Computed values

1. CdHgZn₃S₅ [R3m, rhombohedral], -0.75% equibiaxial strain in (112̄0): Stillinger-Weber (force field) volume 21.6 Å³/atom
2. As [R3̄m, rhombohedral]: PET-MAD-S 1.6 (machine-learned potential) volume 20.0 Å³/atom; vs lab value: As (Cmce): volume = 22.13 Å³/atom (diffraction)
3. InGaZnO₄ [R3m, rhombohedral], uniaxial [112̄0] strain of -0.5%: PBE volume 12.2 Å³/atom
4. In₅GaP₅Sb [P3m1, trigonal]: PBEsol volume 25.9 Å³/atom
5. L12 NiAu₃ [Pm3̄m, cubic]: EAM (force field) volume 15.6 Å³/atom
6. 4H-ZnSe, +1.2% equibiaxial strain in (0001): PBEsol volume 22.8 Å³/atom; vs lab value: unstrained ZnSe (F-43m): volume = 22.55 Å³/atom (diffraction)
7. zinc-blende AlAs [F4̄3m, cubic], -0.5% equibiaxial strain in (001): PBE volume 23.4 Å³/atom; vs lab value: unstrained AlAs (F-43m): volume = 22.67 Å³/atom (diffraction)
8. Cs₂HgO₂ [I4/mmm, tetragonal], +2% equibiaxial strain in (001): PET-MAD-S 1.6 (machine-learned potential) volume 29.2 Å³/atom; vs lab value: unstrained Cs2HgO2 (I4/mmm): volume = 27.46 Å³/atom (diffraction)
9. Cd2SSe [P-4m2], -3.6% biaxial strain in the (001) plane: PET-OMAD-S (machine-learned potential) volume 25.8 Å³/atom
10. BiF₃ [Fm3̄m, cubic]: PBE volume 12.1 Å³/atom; vs lab value: volume = 12.10 Å³/atom (295 K, diffraction)
11. HfNbN2 [C2]: SevenNet-0 (machine-learned potential) volume 11.4 Å³/atom
12. trigonal Te [P3₁21, trigonal], -0.75% equibiaxial strain in (0001): PBE+D3(BJ) volume 31.8 Å³/atom; vs lab value: unstrained Te (P3121): volume = 33.94 Å³/atom (diffraction)
13. B11 TiCu: PBE volume 14.4 Å³/atom; vs lab value: volume = 14.22 Å³/atom (diffraction)
14. Hf₃MoC₄ [R3̄m, rhombohedral], +1.5% equibiaxial strain in (0001): PET-MAD-S 1.6 (machine-learned potential) volume 12.1 Å³/atom
15. ordered In₀.₈₇₅Ga₀.₁₂₅ [Cmmm, orthorhombic], uniaxial [100] strain of -0.75%: PET-OMat-S (machine-learned potential) volume 26.3 Å³/atom
16. Sc₂In₂GaN₅ [R3m, rhombohedral], uniaxial [0001] strain of +1%: PET-OMat-S (machine-learned potential) volume 11.9 Å³/atom
17. WMo [Cmme], at 6 GPa: PET-OMat-S (machine-learned potential) volume 15.6 Å³/atom
18. MgFeO2 [R-3m]: PBEsol volume 9.4 Å³/atom
19. SnGeSe2 [R-3m]: PBE volume 25.2 Å³/atom
20. ordered ZnS₀.₅Se₀.₅ [P3m1, trigonal], +0.8% equibiaxial strain in (0001): PET-OMat-S (machine-learned potential) volume 22.2 Å³/atom
21. AlGaMgO₄ [R3m, rhombohedral], -1.2% equibiaxial strain in (112̄0): PBEsol volume 10.2 Å³/atom
22. TaVO₅ [Pm, monoclinic]: PBEsol volume 12.3 Å³/atom; vs lab value: TaVO5 (Pnma): volume = 16.19 Å³/atom (diffraction)
23. 15R-ZnS: PBE volume 20.2 Å³/atom; vs lab value: volume = 19.85 Å³/atom (15-layer polytype, diffraction)
24. WCu₅ [P6₃22, hexagonal]: r2SCAN volume 12.4 Å³/atom